Calculated properties

Na₄Zr₂Se₃S₃ (No. 8) by PET-OMat-S+D3(BJ) (machine-learned potential) -> lowest optical phonon at the zone centre (negative if imaginary) 43.24 cm⁻¹
Tl₂PdHgBr₆ (No. 12) by r²SCAN -> formation energy -0.8 eV per atom
CaCdSn₂O₆ (No. 44) by HSEsol+SOC -> calculated band gap 3.1 eV
La₂Co₃AgSi₄ (No. 21) by mBEEF (remark: doubtful: it includes the strain energy of another functional's geometry) -> formation energy -0.6 eV per atom
C40 VSi₂, -1.2% strain applied along the [112̄0] axis by r²SCAN -> lowest optical phonon at the zone centre (negative if imaginary) 158.3 cm⁻¹
TaCr₂C₂N (No. 38) by HSE -> calculated band gap 0.0 eV
1T-SnS₂, strained +1.5% in shear between [112̄0] and [11̄00] by LDA -> calculated smallest direct gap 1.700 eV [observed: unstrained SnS2 (P-3m1): smallest direct gap = 2.88 eV (optical measurement)]
MgCd₄Se₂Te₃ (No. 160) by GW (G0W0@r2SCAN) -> calculated smallest direct gap 1.334 eV
Cs2K2TiTe4 (C222) by GGA-PBEsol (remark: doubtful) -> mean electron effective mass 5.01 electron masses
In₂Ga₃AsSb₄ (No. 44) by EV93 (remark: doubtful: the gap is so narrow that the bands may be crossed or inverted) -> calculated smallest direct gap 0.049 eV
Al₄N₃P (No. 215), (001)-plane biaxial strain: +1.5% by GGA-PBEsol (remark: without LO-TO splitting) -> highest zone-center phonon frequency 571 cm⁻¹
beta-Ga₂Se₃, (001)-plane biaxial strain: +0.8% by r²SCAN -> calculated smallest direct gap 1.598 eV [observed: unstrained Ga2Se3 (β, Cc): band gap = 1.98 eV (300 K, electrical)]
Ca₄LaB₃O₁₀ (No. 8), pressurized to 5 GPa by GW (G0W0@HSE06) -> calculated smallest direct gap 7.167 eV
Ta₂O₅ (No. 65), strained +1.5% in shear between [001] and [100] by DSH -> calculated smallest direct gap 5.219 eV [observed: unstrained Ta2O5 (Amm2): band gap = 4.0 eV (powder, diffuse reflectance)]
SrHfSi2O7 (Cmcm) by r2SCAN+D3(BJ) -> formation energy -3.3 eV per atom
In4Al2AsSb5 (P3m1), +2% biaxial strain in the (0001) plane by r2SCAN+D3(BJ) -> volume 32 Å³ per atom